Simulation summary

compound & space group & case & functional & remark & result & expt. \\
\hline
Zr$_2$TiPt$_4$Si$_4$ & No. 71 & - & LAK & doubtful: it includes the strain energy of another functional's geometry & formation energy referenced to the Immm phases of Zr$_3$Pt$_4$Si$_4$ and Ti$_3$Pt$_4$Si$_4$ 47.54 meV/atom & - \\
BaAgAsTe3 & P21/m & - & PET-OMAD-S (machine-learned potential) & - & atomic volume 30 Å^3/atom & - \\
Ga2PAs & P1 & - & DFT-LDA & - & theoretical largest spacing between adjacent energy levels near the Fermi level 0.931 eV; theoretical E$_{gap}$ (HOMO-LUMO) 0.931 eV & Ga2PAs (alloy, F-43m): band gap 2.0 eV (300 K) \\
kutnahorite (CaMnC$_2$O$_6$) & - & Ag at the Ca position (Ag$_{Ca}$), 1 in every 4 substituted & r²SCAN & - & net spin magnetisation per cell 19 μ_B; largest atomic spin magnetic moment 4.550 μ_B & - \\
(110) Mg$_3$ScNi$_4$ surface & No. 123 & 8.7 Å thick layer & GGA-PBEsol & - & workfunction 3.9 eV & - \\
ZnAl$_3$ & No. 123 & - & r²SCAN & - & a 2.819 angstrom; lattice constant c 7.848 angstrom; ρ$_{calc}$ 3.896 g cm⁻³; average nearest-neighbor distance 2.787 angstrom; minimum atomic pair distance r$_{min}$ 2.777 angstrom & - \\
CrTe$_2$I & No. 12 & ultrathin sheet, 1L nanosheet & rVV10 & - & energy of cleavage 0.4 J/m² & - \\
(001) Ag$_2$ZnF$_5$ surface & No. 63 & 5.3 Å thick layer & HISS & doubtful: it includes the strain energy of another functional's geometry & surface energy 0.3 J/m² & - \\